DFT results

1. tetragonal lanthanum scandate (I4/mcm, no. 140): BLYP calculated bandgap energy 3.46 eV; vs observed: LaScO3 (Pnma): band gap 6.0 eV (onset of optical conductivity)
2. AlBN2 (P-6m2): HSE06 calculated bandgap energy 3.70 eV
3. rhombohedral WSTe (R3m, no. 160), at 2 GPa: GW (G₀W₀@PBEsol) calculated bandgap energy 0.70 eV
4. orthorhombic BaTiO2S (Pmm2, no. 25), -2.4% biaxial strain in the (010) plane: GW (G₀W₀@LDA) calculated bandgap energy 3.19 eV
5. orthorhombic HfSi3O8 (Immm, no. 71): HSE06@PBE calculated bandgap energy 5.65 eV
6. trigonal ordered In0.5Ga0.25Al0.25O (P312, no. 149): optB88-vdW calculated bandgap energy 0.00 eV
7. double perovskite Cs2AgAsCl6 (Fm-3m): HSE06@PBE calculated bandgap energy 2.31 eV
8. wurtzite zinc sulfide (P63mc, no. 186), +3% uniaxial strain along [1-100], other dimensions held: HSE06@PBE calculated bandgap energy 3.03 eV; vs observed: unstrained ZnS (2H, P63mc): band gap 3.91 eV (2 K, gap at Gamma)
9. P (Cmce): PBE+D3 calculated bandgap energy 0.00 eV; vs observed: band gap 0.33 eV (black phosphorus (orthorhombic), 4.4 K, scanning tunneling spectroscopy)
10. tetragonal ordered W0.75Mo0.25O3 (P4/mmm, no. 123): HSE06@PBE calculated bandgap energy 1.80 eV
11. monoclinic Sc2Al3B3N8 (Pm, no. 6): LDA calculated bandgap energy 1.97 eV
12. rhombohedral Li5NCl2 (R-3m, no. 166), -0.75% uniaxial strain along [1-100]: HSE06 calculated bandgap energy 3.11 eV
13. α-quartz-type aluminum phosphate, at 5 GPa: r2SCANh calculated bandgap energy 7.67 eV; vs observed: AlPO4 (phase not stated) at ambient pressure: optical gap 8.1 eV
14. orthorhombic Cd3CTe (Pmmm, no. 47), at 1 GPa: revTPSS calculated bandgap energy 0.00 eV
15. cubic Rh3Ge (Pm-3m, no. 221): WC calculated bandgap energy 0.00 eV
16. PbZnSe2 (P3m1), at 2 GPa: HSE06@PBE calculated bandgap energy 0.98 eV